We ran HSE06 on ordered Ba0.25Ca0.25Sr0.5Au2 (space group C2/m) and found that its formation energy is -0.68 eV/atom.
When barium lead tin sulfide (Ba3Pb2SnS6) (space group C2) is calculated with r2SCAN, the formation energy is -1.51 eV/atom.
When Zn4Hg2Se2TeS3 (space group C2) is calculated with PBEsol, the formation energy is -0.49 eV/atom.
We ran PET-OMAD-S (machine-learned potential) on ordered In2CS0.5Se0.5 (space group I-4) and found that its formation energy is 0.19 eV/atom.
When Hf3Mn2In intermetallic (space group Cmmm) is calculated with HSE06 (remark: doubtful: a missing or small moment may come from starting with too little spin, or none), the formation energy is 0.34 eV/atom.
When ordered BeTe0.5Se0.5 (space group Cmmm) is calculated with r2SCAN+D3(BJ), the formation energy is -0.59 eV/atom.
We ran r2SCAN+D3(BJ) on strontium zirconium palladium oxide (Sr2ZrPdO6) (space group Fm-3m) and found that its formation energy is -2.67 eV/atom.
When 1T-SnSe2 (space group P-3m1) is calculated with r2SCAN+rVV10, the formation energy is -0.46 eV/atom. Experimentally, it has a formation enthalpy of -120 kJ/mol (298 K, thermochemical tables).
When calcium cadmium gallium nitride (CaCd2Ga2N4) (space group Cm) is calculated with r2SCAN+SOC, the formation energy is -0.26 eV/atom.
We ran r2SCAN on ellisite (Tl3AsS3) and found that its formation energy is -0.41 eV/atom.
We ran r2SCAN on Nb3VFe4Sb4 (space group P-43m) and found that its formation energy is -0.21 eV/atom.
We ran r2SCAN+SOC on CaZn2GeSi (space group I-4m2) and found that its formation energy is -0.24 eV/atom.